Simulation summary

La4FeSb2Se10 in Pbcm, on the r2SCAN+rVV10 structure by r²SCAN0 => theoretical direct band gap 2.61 eV
tetragonal thallium monoselenide, on the r2SCAN+rVV10 structure by G0W0 from HSE06 => theoretical direct band gap 1.44 eV; vs experiment: smallest direct gap = 0.99 eV (in the basal plane, polarised optical measurement)
WNa₃O₄Cl in P4/nmm, tetragonal, on the r2SCAN structure by QSGW with the vertex => theoretical direct band gap 8.62 eV
cubic titanium(IV) bromide by vdW-DF2 => theoretical direct band gap 2.45 eV
quartz-type gallium orthoarsenate by r²SCANh => theoretical direct band gap 5.27 eV
Li2In2GeS6 in Cc, on the r2SCAN structure by DD-RSH-CAM with spin-orbit coupling => theoretical direct band gap 3.89 eV; vs experiment: band gap = 3.45 eV (powder)
BaLa2In2Se7 in Pbam by revPBE+D3 => theoretical direct band gap 0.77 eV
Rb2AgVS4 in Fddd, on the r2SCAN+rVV10 structure by G0W0 from r²SCAN => theoretical direct band gap 2.85 eV
CdI2-type MgI2 in P-3m1 by optB88-vdW => theoretical direct band gap 3.56 eV
SiP2O7 in Pa-3 by SCAN => theoretical direct band gap 6.64 eV
rock-salt barium monoselenide in Fm3̄m, cubic, on the r2SCAN+rVV10 structure by HSE06 => theoretical direct band gap 3.04 eV; vs experiment: smallest direct gap = 3.66 eV (NaCl type, single crystal, 2 K, direct gap at X point)
NdPO4 in P21/c by revTPSS (remark: 4f levels left out) => theoretical direct band gap 5.97 eV
Ga₄Pb₄GeS₁₂ in P4̄2₁c, tetragonal, on the r2SCAN structure by HISS => theoretical direct band gap 3.56 eV; vs experiment: band gap = 2.35 eV (tetragonal, approximate)
SnGa₂GeS₆ in Fdd2, orthorhombic by r²SCAN0 => theoretical direct band gap 3.04 eV
magnesium metasilicate ilmenite by BEEF-vdW => theoretical direct band gap 6.07 eV; vs experiment: MgSiO3 (enstatite, Pbca): band gap = 8.8 eV (300 K, normal-incidence specular reflectance)
Sn₂ZnNa₂S₆ in Fdd2, orthorhombic by r²SCANh => theoretical direct band gap 2.86 eV; vs experiment: band gap = 2.71 eV (orthorhombic)
3R-copper indium oxide by LDA => theoretical direct band gap 0.85 eV
orthorhombic Ba2SiO4 in Pnma, on the r2SCAN structure by G0W0 from r²SCAN => theoretical direct band gap 7.47 eV
CsLu7Se11 in Cmce, on the r2SCAN+rVV10 structure by HSE06 => theoretical direct band gap 2.37 eV
Cu₂SrO₂ in I4₁/amd, tetragonal, on the r2SCAN structure by HSE06 => theoretical direct band gap 3.19 eV; vs experiment: band gap = 3.3 eV (tetragonal, direct)
Cu₄KAsS₄ in P2₁, monoclinic by vdW-DF3-opt2 => theoretical direct band gap 1.21 eV
1T-zirconium(IV) selenide, on the r2SCAN+rVV10 structure by QSGW with the vertex => theoretical direct band gap 2.08 eV; vs experiment: smallest direct gap = 1.61 eV
InNaSe₂ in R3̄m, rhombohedral by r²SCAN+D4 => theoretical direct band gap 1.75 eV
FeSi-type osmium monosilicide, on the r2SCAN structure by DD-RSH-CAM with spin-orbit coupling => theoretical direct band gap 0.58 eV; vs experiment: band gap = 0.34 eV (cubic FeSi type, 300 K)